{"formula": "monoclinic Hf2TiN3 (100) surface", "sg": "C2/m, No. 12", "case": "film 6.6 angstroms in thickness", "xc": "vdW-DF-cx", "remark": "doubtful: it includes the strain energy of another functional's geometry", "surface energy σ [J/m^2]": 2.03}
{"formula": "hexagonal Ca4Sb2Se", "sg": "P-6m2, No. 187", "xc": "PBEsol", "unit-cell parameter a [Å]": 4.951, "lattice parameter c [Å]": 11.20}
{"formula": "monoclinic MoSTe", "sg": "Cm, No. 8", "case": "free-standing 2D crystal, 2-layer slab", "xc": "PBE+D3(BJ)", "cleavage energy Ecl [J/m^2]": 0.54}
{"formula": "NaHS", "case": "film, in (100) orientation,, thickness t ≈ 11 Å (ordered-cell indices), K substitution at the outermost Na sites", "xc": "PBEsol", "ionisation energy [eV]": 4.06}
{"formula": "K2Pd3Te4", "sg": "Fddd", "xc": "MACE-MPA-0 (machine-learned potential)", "compression modulus [GPa]": 19}
{"formula": "monoclinic InGaSb2 (010) surface", "sg": "Cm, No. 8", "case": "film 8.6 angstroms in thickness", "xc": "PBEsol", "vacuum work function [eV]": 4.35}
{"formula": "ilmenite-type ZnGeO3", "case": "B on the Ge site (B_Ge), dopant: B, 12.5%", "xc": "PBEsol", "calculated max. energy gap near EF [eV]": 1.802, "calculated electronic gap between occupied and empty levels [eV]": 0.000}
{"formula": "monoclinic Ga4Al3As7", "sg": "Cm, No. 8", "case": "neutral Al on the As site (Al_As) (site 3 of 7), periodic cell with 42 atoms", "xc": "LDA", "remark": "doubtful: the moment doesn't fit the electron count, so bands are partly filled on this k-mesh", "total spin magnetic moment of the cell [μ_B]": 0.659, "maximum atom-resolved spin moment [μ_B]": 0.172}
{"formula": "Hf2CSn MAX phase", "sg": "P63/mmc", "xc": "PBE", "remark": "doubtful", "average DOS within approximately ±0.4 eV of the Fermi level [states/eV per atom]": 0.314}
{"formula": "Ir", "experiment": "volume = 14.15 Å³/atom (diffraction)", "xc": "PBE", "average volume per atom [A^3/atom]": 14.5}
{"formula": "rhombohedral CdMnS2 (11-20) surface", "sg": "R3m, No. 160", "case": "film 4.1 angstroms in thickness", "xc": "PBE", "remark": "not the ground state", "electron affinity χ [eV]": 4.20}
{"formula": "α-quartz SiO2 (0001) surface", "sg": "P3_221, No. 154", "case": "film 10.9 angstroms in thickness", "experiment": "SiO2 (quartz, P3121): mean surface energy = 0.78 J/m² (powder)", "xc": "PBEsol+D3", "remark": "doubtful: it includes the strain energy of another functional's geometry", "surface energy σ [J/m^2]": 2.44}